Simulation summary

| compound | space group | system | method | remark | result | experimental value |
|---|---|---|---|---|---|---|
| Fr4TlF5 | I4 | - | HSE06 | - | theoretical largest energy gap near the Fermi level 5.709 eV; theoretical gap between the highest occupied and lowest unoccupied levels 5.709 eV | - |
| SnCdCu2S3Se | Cm, No. 8 | S_{Se}× center, supercell size: 32 atoms | HSE06 | doubtful | theoretical largest energy gap near the Fermi level 1.011 eV | - |
| Sr3SiCl2 | C2/m, No. 12 | - | HSE06 | - | theoretical largest energy gap near the Fermi level 0.613 eV; theoretical gap between the highest occupied and lowest unoccupied levels 0.613 eV | - |
| Al4In2As3Sb3 | P3m1, No. 156 | Te_{Sb} center (site 3 of 3), on 1 of 12 sublattice sites | r²SCAN | - | theoretical largest energy gap near the Fermi level 0.729 eV; theoretical gap between the highest occupied and lowest unoccupied levels 0.000 eV | - |
| Cd5Mg3Te8 | Pm, No. 6 | - | r2SCAN+D3(BJ)-ATM | - | theoretical largest energy gap near the Fermi level 1.684 eV; theoretical gap between the highest occupied and lowest unoccupied levels 1.684 eV | - |
| MgLa2GeO6 | R-3 | Bi substituting for Ge, 1 in 7 | HSE06 | - | theoretical largest energy gap near the Fermi level 2.616 eV; theoretical gap between the highest occupied and lowest unoccupied levels 1.362 eV; net spin magnetic moment per cell 1 μB; largest local spin magnetic moment μ_spin 0.196 μB | - |
| NiCo3BaO8 | R-3m, No. 166 | Rh_{Ni} center, on 1 of 4 sublattice sites | HISS | - | theoretical largest energy gap near the Fermi level 0.858 eV; net spin magnetic moment per cell 5 μB; largest local spin magnetic moment μ_spin 0.719 μB | - |
| Zn2HgS3 | Pmm2, No. 25 | - | LDA | - | theoretical largest energy gap near the Fermi level 0.646 eV; theoretical gap between the highest occupied and lowest unoccupied levels 0.646 eV | - |
| beta-mercuric sulfide | - | Ge_{Hg} center, on 1 of 16 sublattice sites | r2SCANh | - | theoretical largest energy gap near the Fermi level 0.738 eV; theoretical gap between the highest occupied and lowest unoccupied levels 0.738 eV | HgS (F-43m): optical gap = 0.54 eV (film, absorption edge from transmission and reflection) |
| Fischer's salt (CoK3N6O12) | - | V_{N}× center, supercell size: 44 atoms | HSE06 | - | theoretical largest energy gap near the Fermi level 3.245 eV; theoretical gap between the highest occupied and lowest unoccupied levels 3.245 eV; net spin magnetic moment per cell 1 μB; largest local spin magnetic moment μ_spin 0.373 μB | - |
| CsH | P63/mmc | - | LDA | - | theoretical largest energy gap near the Fermi level 1.860 eV; theoretical gap between the highest occupied and lowest unoccupied levels 1.860 eV | CsH (Fm-3m): band gap = 4.4 eV (at zero pressure) |
| magnesium orthovanadate | Cmce, No. 64 | - | r2SCAN+D3(BJ) | - | theoretical largest energy gap near the Fermi level 3.733 eV; theoretical gap between the highest occupied and lowest unoccupied levels 3.733 eV | optical gap = 3.85 eV (fundamental absorption boundary, optical absorption) |
| AlPSSe3 | P1, No. 1 | - | PBEsol | - | theoretical largest energy gap near the Fermi level 1.233 eV; theoretical gap between the highest occupied and lowest unoccupied levels 1.233 eV | - |
| RuLuNaH6 | F-43m, No. 216 | - | HSE06 | - | theoretical largest energy gap near the Fermi level 4.063 eV; theoretical gap between the highest occupied and lowest unoccupied levels 4.063 eV | - |
| Al4Ga4P7As | Cm, No. 8 | Si_{P} center (site 6 of 7), on 1 of 21 sublattice sites | HSE06 | doubtful: the cell isn't fully relaxed | theoretical largest energy gap near the Fermi level 1.853 eV; theoretical gap between the highest occupied and lowest unoccupied levels 0.000 eV | - |
| GaIn3As4 | R3m, No. 160 | - | CAM-B3LYP | - | theoretical largest energy gap near the Fermi level 2.452 eV; theoretical gap between the highest occupied and lowest unoccupied levels 2.452 eV | GaIn3As4 (alloy, F-43m): band gap = 0.57 eV (13 K, photoluminescence) |